First-principles data

r²SCAN gives K5Ag3F12 (space group #12) a density of 3.74 g/cm³, an energy above competing phases of 21 meV/atom and a cohesive energy of 3.34 eV/atom.
r2SCAN+rVV10 gives Rb2ScSbS4 (space group R-3m) a volume of 26 Å³ per atom.
r2SCAN+rVV10 predicts that tellurium trioxide (TeO3) (space group #63) has a density of 5.73 g/cm³, an energy above competing phases of 130 meV/atom and a cohesive energy of 3.65 eV/atom. Experiment gives TeO3 (α) a density of 5.07 g/cm³.
an optimally tuned hybrid with spin-orbit coupling gives LaLuSeS2 (space group Cmc21) a calculated band gap of 1.7 eV.
r²SCAN predicts that KSrNbTcO6 (space group #99) has a net magnetic moment of 0.0 μB per atom.
r²SCAN gives MgNiRh2B (space group #127) a net magnetic moment of 0.2 μB per atom.
r²SCAN gives Li3Al2(PO4)3 (space group #5) a formation energy of -2.7 eV per atom.
a learned potential, at 300 K with vibrations, on a structure that the potential relaxed and DFT didn't predicts that MgGe2F6 (space group P21/c) has a volume at 300 K with vibrations by a learned potential of 18.70 Å³ per atom.
r2SCAN+rVV10 gives Np3Te4 (space group #220) a density of 9.63 g/cm³, an energy above competing phases of -28 meV/atom, a cohesive energy of 4.89 eV/atom and a states at Fermi level of 0.56 per eV per atom.
r²SCAN gives Cs3TaSnAs4 (space group #12) a calculated band gap of 0.7 eV.
r²SCAN gives Na2NiTiO4 (space group #51) a density of 4.32 g/cm³, an energy above competing phases of 20 meV/atom and a cohesive energy of 5.13 eV/atom. When Na2NiTiO4 (NaFeO2 type, R-3m) is measured, the density is 4.29 g/cm³ (X-ray density).
an independent-particle absorption spectrum (r2SCAN+D4, shifted to HSE06's gap) predicts that Y2CdSeS3 (space group #166) (gap: HSE06, wavelength: 589, thickness: 500) has a calculated height of the onset of absorption above the band gap of 0.35 eV, a spread of the onset of absorption between polarisations of 0.98 eV, an absorption coefficient at 589 nm of 0.90 per μm and a limiting solar efficiency of a film 500 nm thick of 15.2 %.
r2SCAN+U gives Mn4O5(OH)3 (space group #6) a largest atomic moment of 3.35 μB, a magnetisation of 0.58 T and a lead of parallel spins over the best other order of -7 meV per magnetic atom.
PBE predicts that Y2Rh2In (space group #127) has a formation energy of -0.7 eV per atom.
constrained RPA (on PBEsol's bands without spin) predicts that sodium manganese trichloride (NaMnCl3) (space group #148) (bands: pbesol) has a repulsion U in the frontier d bands by constrained RPA of 4.6 eV, a Hund's coupling J in the frontier d bands by constrained RPA of 0.50 eV, a ratio U/W of the frontier d bands by constrained RPA of 4.59 and a ratio of the cost of moving an electron between two ions to its orbitals' spread by hopping of 15.32.
r²SCAN predicts that strontium metatantalate (SrTa2O6) (space group #123) has a volume of 14 Å³ per atom. Experiment gives SrTa2O6 (Pnma) a volume of 13.12 Å³/atom (diffraction).
r²SCAN gives LaNi2B6 (space group #71) a net magnetic moment of 0.0 μB per atom.
r²SCAN gives Li2ScTl (space group #129) a formation energy of -0.3 eV per atom.
r2SCANh predicts that KNaNi2O4 (space group #12) has a band gap by r2SCANh of 1.70 eV and an excess of the least direct gap over the band gap by r2SCANh of 0.25 eV.
HSE06 gives SnGeSeS (space group #186) a calculated band gap of 0.0 eV.
r2SCAN+D4 predicts that AsN4S4F5 (space group P21/m) has a formation energy of -0.7 eV per atom.
r²SCAN gives MgZn2P2 (space group #186) a density of 3.72 g/cm³, an energy above competing phases of 28 meV/atom and a cohesive energy of 2.74 eV/atom.
r²SCAN predicts that Y3MnN (space group #221) has a volume of 22 Å³ per atom.
HSE06 predicts that SrBiO2I (space group I4mm) has a calculated band gap of 3.0 eV.